Simulation summary

ordered Sn0.5Ge0.5Se (P4/mmm) / DFT-r2SCAN / bulk modulus B: 57 GPa
Ga4Ni5Mn (P4/mmm) / PBEsol+DMFT / largest persistent d-electron local moment in the paramagnet: 3.514 μB / largest instantaneous d-shell magnetic moment: 3.671 μB
chromium monosilicide (P21/c), -3% uniaxial strain along [100] / WC / density of states within about 0.2 eV of the Fermi energy: 0.628 states/eV per atom
InCs2Sb (P21/m), -0.5% uniaxial strain along [010] / DFT-PBEsol / elastic strain energy: 0.097 meV/atom / tension-positive uniaxial stress: -0.132 GPa
ZrNiAgSi2 (I-4m2) / DFT-PBEsol (remark: without LO-TO splitting) / highest phonon wavenumber at q = 0 (without LO–TO splitting): 527 cm-1
ordered Rb0.8Cs0.2H (R-3m) / SevenNet-0 (machine-learned potential) / second-order elastic constant C44: 7.41 GPa / νH: 0.300 / longitudinal wave velocity of the polycrystalline aggregate: 3.017 km s⁻¹ / shear sound speed (polycrystalline): 1.612 km s⁻¹ / Debye temperature from elastic constants: 174.3 K
Y2NdO4Cl (P4/mmm) / MACE-MPA-0 (machine-learned potential) / volume per atom: 18.3 Å^3/atom
Li2CP2 (I4/mmm) / DFT-PBEsol / second-order elastic constant C11: 36.50 GPa / second-order elastic constant C12: 11.72 GPa / second-order elastic constant C13: 18.76 GPa / second-order elastic constant C33: 24.40 GPa / second-order elastic constant C44: -0.37 GPa
NbLuSr2O6 (C2/m) / MACE-MPA-0 (machine-learned potential) / lowest optical-branch frequency at the BZ center (negative for an imaginary mode): 66.33 cm-1
Ga6InP4Sb3 (Cm) / DFT-r2SCAN / avg. NN distance at the P site (4 neighbors): 2.430 Å
C3H6NSb (C2/c), at 1 GPa / MACE-MPA-0+D3(BJ) (machine-learned potential) (remark: doubtful: it relaxed to a cell whose proportions differ from the given one's by over 8%; without LO-TO splitting) / highest phonon wavenumber at q = 0 (without LO–TO splitting): 3130 cm-1
WBa2O5 (Pnma), +1.5% shear strain between [001] and [100] / DFT-PBEsol / calculated energy gap: 2.79 eV; vs experiment: unstrained WBa2O5 (Pnma): band gap 3.9 eV (powder, UV-vis diffuse reflectance)
GaCu2CoSc4 (R-3m), -1.2% biaxial strain in the (10-10) plane / PET-OMat-S (machine-learned potential) / elastic strain energy: 2.282 meV/atom / mean biaxial stress (tension positive): -1.791 GPa
Al3Ni2CoRu2 (R3m), +3% uniaxial strain along [1-100], other dimensions held / PET-OMat-S (machine-learned potential) / elastic strain energy: 10.12 meV/atom / tension-positive uniaxial stress: 8.262 GPa
SnAlMn (P4/nmm), spins 90° spiral / DFT-PBEsol / mean NN distance: 2.619 Å
CoNi (Pm-3m) / PBEsol+SOC / net magnetization: 1.16 μB per atom; vs experiment: Co0.5Ni0.5 (alloy, fcc, Fm-3m): saturation moment per atom 1.173 μB (298 K)